DFT results

1. RuIrAgCu (space group P3m1): r2SCAN ΔH$_f$ 0.19 eV per atom
2. CdGeN2 (space group R-3m): PBEsol ΔH$_f$ 0.23 eV per atom
3. Li (space group Im-3m), +1.6% biaxial strain in the (001) plane, other dimensions held: PBEsol DOS within ~0.2 eV of E$_F$ 0.484 states/eV per atom, average Fermi velocity 8.394 10⁵ m/s, orientationally averaged unscreened plasma frequency 6.648 eV, Drude ħω_p (ab-plane component) 6.644 eV, c-axis Drude plasma frequency 6.655 eV, (ρλ)_avg over directions 9.619 10⁻¹⁶ Ω m²; vs measured: unstrained Li (Im-3m): plasma energy 6.4 eV (by fitting optical data), plasma energy 6.4 eV (Drude fit to optical data)
4. HfTiSi4 (space group F222): PW91 DOS within ~0.2 eV of E$_F$ 0.339 states/eV per atom
5. Ti2SnC MAX phase (space group P63/mmc): PBEsol phonon-induced electrical resistivity parallel to the basal plane at 300 K 10.91 μΩ·cm, phonon contribution to the c-axis resistivity at 300 K 24.76 μΩ·cm, EPC constant λ 0.247, electron mean free path at 300 K 10.57 nm
6. B4 MgO: PBEsol on HSE06 bands + spin-orbit coupling electron mobility averaged over all directions at 300 K 105.2 cm²/Vs, 300 K electron mobility parallel to the basal plane 126.7 cm²/Vs, μ$_e$,∥c (300 K) 62.31 cm²/Vs; vs measured: MgO (Fm-3m): electron mobility 10 cm²/(V s); MgO (rocksalt, Fm-3m): electron mobility 10 cm²/(V s) (300 K, Hall mobility)
7. B2 ScAg (space group Pm-3m), +2% axial strain in the [001] direction: PBEsol lowest Γ-point phonon frequency excluding acoustic modes (imaginary reported as negative) 166.3 1/cm, phonon-induced electrical resistivity parallel to the basal plane at 300 K 21.78 μΩ·cm, phonon contribution to the c-axis resistivity at 300 K 23.34 μΩ·cm, EPC constant λ 0.394, electron mean free path at 300 K 4.798 nm
8. InBSbP (space group P3m1): r2SCAN volume 20.6 A^3/atom
9. TaHfWC$_3$ (space group I4mm): PBEsol lowest Γ-point phonon frequency excluding acoustic modes (imaginary reported as negative) 110.7 1/cm
10. rock-salt ZrC (space group Fm-3m), at 12 GPa: PET-OMAD-S (machine-learned potential) volume 12.1 A^3/atom; vs measured: ZrC (Fm-3m) at ambient pressure: volume 12.98 Å³/atom (298 K, diffraction)
11. TiNbN (space group P3m1): PBEsol room-temperature resistivity 36.5 μΩ·cm
12. MgGeN$_2$ (space group P3m1), (0001) in-plane biaxial strain of +1.5%: PBE+D3 volume 12.5 A^3/atom